* AsBrS (space group P2<sub>1</sub>/m, monoclinic): HSE06+D3 theoretical smallest direct gap 1.956 eV
* CsRbH2Te2 (space group Pm): r²SCAN theoretical smallest direct gap 2.926 eV
* HIN<sub>2</sub>Sr<sub>4</sub> (space group R-3m, rhombohedral): HSE06 theoretical smallest direct gap 2.911 eV, shear modulus (Hill average) 28.74 GPa, Young's modulus (Hill average) 70.74 GPa, elastic constant C11 97.42 GPa, elastic constant C12 29.31 GPa, elastic constant C13 19.56 GPa
* Al3BN2P2 (space group P-4m2): r²SCAN theoretical smallest direct gap 0.787 eV
* Be<sub>2</sub>Cd<sub>2</sub>MgTe<sub>5</sub> (space group I-4m2, tetragonal), under +3.38% shear between [001] and [110]: PBEsol theoretical smallest direct gap 1.517 eV
* HgPbSe<sub>2</sub> (space group P-4m2, tetragonal), (110)-plane biaxial strain: +3%: r²SCAN theoretical smallest direct gap 0.938 eV
* ZrTiSn2C4 (space group P3m1): HSE12s theoretical smallest direct gap 2.137 eV
* CdH<sub>6</sub>RuSr (space group R3m, rhombohedral): PBE0 theoretical smallest direct gap 4.425 eV
* InClBr2 (space group P1): rVV10 theoretical smallest direct gap 2.224 eV
* ordered Sn<sub>0.5</sub>Ge<sub>0.5</sub>S<sub>0.25</sub>Se<sub>0.75</sub> (space group Pm, monoclinic), (001)-plane biaxial strain: +1%: rVV10 theoretical smallest direct gap 0.909 eV
* half-Heusler TiPtGe (space group F-43m), at 12 GPa: evGW0@r2SCAN theoretical smallest direct gap 2.493 eV
* ZnTe (space group F-43m), +6.75% shear strain between [001] and [110]: HSEsol theoretical smallest direct gap 1.829 eV [observed: unstrained ZnTe (sphalerite, F-43m): band gap = 2.25 eV (at Γ)]
* C<sub>3</sub>Si<sub>2</sub>Ti (space group P3m1, trigonal): B3PW91 theoretical smallest direct gap 2.420 eV
* NiAs-type BaO: evGW0@PBEsol theoretical smallest direct gap 3.963 eV [observed: BaO (NaCl type, Fm-3m): smallest direct gap = 3.98 eV (single crystal, 2 K, direct gap at X point)]
* AlNbO4 (space group I-4m2), +2% biaxial strain in the (001) plane: HSE06 theoretical smallest direct gap 3.342 eV
* ordered BeZnSe<sub>0.5</sub>S<sub>1.5</sub> (space group C2, monoclinic): r²SCAN theoretical smallest direct gap 3.332 eV
* BeZnS2 (space group P-4m2), -3% biaxial strain in the (001) plane: PBE0 theoretical smallest direct gap 5.027 eV
* AuS<sub>2</sub>Sc (space group P3m1, trigonal): WC theoretical smallest direct gap 1.089 eV
* KHgBiBr3Cl3 (space group P1): r2SCAN0 theoretical smallest direct gap 4.902 eV
* B7N5P2 (space group I-4m2), at 10 GPa: HSE06 theoretical smallest direct gap 1.975 eV
* ordered RbMg<sub>0.5</sub>Cd<sub>0.5</sub>F<sub>3</sub> (space group Fm-3m, cubic), (001)-plane biaxial strain: +1.5%: HSEsol theoretical smallest direct gap 7.064 eV
* AlO<sub>6</sub>Pb<sub>2</sub>Ta (space group Fm-3m, cubic), -3% biaxial strain in (001), no Poisson relaxation: HSE06 theoretical smallest direct gap 3.560 eV, energy relative to the unstrained cell 33.94 meV/atom, mean in-plane stress, positive in tension -15.88 GPa
* Mg<sub>3</sub>S<sub>5</sub>SeZn<sub>3</sub> (space group P3m1, trigonal): B1WC theoretical smallest direct gap 2.928 eV
* AlIn<sub>2</sub>N<sub>3</sub> (space group P-3m1, trigonal), (0001)-plane biaxial strain: +2.4%: r²SCAN theoretical smallest direct gap 1.498 eV
* CaN<sub>2</sub>Si (space group I-42d, tetragonal): GW (G₀W₀@HSE06) theoretical smallest direct gap 6.388 eV [observed: CaN2Si (orthorhombic, Pbca): optical gap = 4.16 eV (approximate value, diffuse reflection spectrum)]
* cubic ClCsO<sub>4</sub>: HSE06 theoretical smallest direct gap 7.357 eV
* CaCuFTe (space group P4/nmm, tetragonal), (001)-plane biaxial strain: +1.5%: HSE06 theoretical smallest direct gap 2.588 eV, energy relative to the unstrained cell 2.487 meV/atom, mean in-plane stress, positive in tension 1.359 GPa
* rutile GeO2 (space group P42/mnm), +4.5% shear strain between [001] and [110]: rSCAN theoretical smallest direct gap 2.429 eV [observed: unstrained GeO2 (rutile, P42/mnm): band gap = 4.68 eV (10 K, optical absorption)]
* NaS<sub>2</sub>TlZn (space group C2/m, monoclinic): r2SCAN+SOC theoretical smallest direct gap 2.065 eV
* CdHgMg<sub>2</sub>Te<sub>6</sub>Zn<sub>2</sub> (space group P2, monoclinic): PBEsol theoretical smallest direct gap 0.511 eV
* LiInSe2 (space group P-4m2): r2SCAN+D3(BJ) theoretical smallest direct gap 1.735 eV [observed: LiInSe2 (Pna21): band gap = 2.83 eV (298 K)]
* ordered Sc<sub>0.5</sub>Ga<sub>0.5</sub>N (space group P4/nmm, tetragonal): M06-SX theoretical smallest direct gap 1.781 eV